formula & space group & case & theory & remark & result & lab value \\
\hline
trigonal LiMg$_2$ & P$\bar{3}$m1, no. 164 & - & PBEsol & - & volume per atom 21.7 Å³ per atom & - \\
KScTi2O6 & Amm2 & at 10 GPa & PBE & - & volume per atom 11.3 Å³ per atom & - \\
ilmenite-type MgSnO$_3$ & - & - & HSE06 & - & computed direct gap E$_g$,dir 4.593 eV & - \\
monoclinic Ni$_2$Pt$_2$GeSi$_3$ & Pm, no. 6 & - & r2SCAN & doubtful: the k-mesh, or the interpolation on it, may be too coarse & D(E) averaged from about 0.2 eV below to about 0.2 eV above E$_F$ 0.272 states/eV per atom & - \\
MnIn2O4 & Fd-3m & -1.5% biaxial strain in the (001) plane & PBE & - & net magnetization 0.00 μ_B/atom & - \\
GeSi2C2 & R3m & at 3 GPa & rev-vdW-DF2 & - & volume per atom 12.5 Å³ per atom & - \\
orthorhombic Ti$_2$SiGe & Pmmm, no. 47 & biaxially strained by +3% in the (001) plane & PET-OMat-S (machine-learned potential) & - & strain energy 16.87 meV/atom; average in-plane normal stress (+ tensile, − compressive) 4.508 GPa & - \\
CuO & P42/mmc & - & PET-OMat-S (machine-learned potential) & - & lowest zone-center optical phonon frequency (negative if imaginary) 165.6 1/cm & - \\
cubic FeCo$_2$Si & Fm$\bar{3}$m, no. 225 & - & PET-OMat-S (machine-learned potential) & - & formation enthalpy -0.37 eV atom⁻¹ & formation enthalpy = -154 kJ/mol (powder, 298 K, high-temperature direct synthesis calorimetry) \\
trigonal WMoSSe$_3$ & P3m1, no. 156 & biaxially strained by +3% in the (0001) plane & PET-OMat-S+D3(BJ) (machine-learned potential) & - & strain energy 24.19 meV/atom; average in-plane normal stress (+ tensile, − compressive) 6.413 GPa & - \\
tetragonal CaCrF$_4$ & I4/mcm, no. 140 & ferromagnetic (101) sheets with alternating magnetization & HSE06 & - & computed E$_{gap}$ 4.73 eV & - \\
monoclinic Sb$_4$S$_3$Te$_3$ & C2/m, no. 12 & uniaxially strained by +1.2% along [001] & PBE+D3(BJ) & - & lattice constant a 20.03 Å; cell parameter along the b axis 4.062 Å; c-axis lattice parameter 6.988 Å; density 5.657 g/cm^3; mean NN distance 2.775 Å; d$_{min}$(S–first shell) 2.608 Å & - \\